C7H5O2Cl (P21): calculated and measured properties

Volume
- calculated, HSE06+D3: 10.76 Å³/atom
- calculated, r²SCAN+rVV10: 10.25 Å³/atom
- calculated, r²SCAN+D3(BJ): 10.39 Å³/atom
- calculated, PET-MAD-S 1.6+D3(BJ) (machine-learned potential): 10.43 Å³/atom
- lab: 11.10 Å³/atom (298 K, diffraction)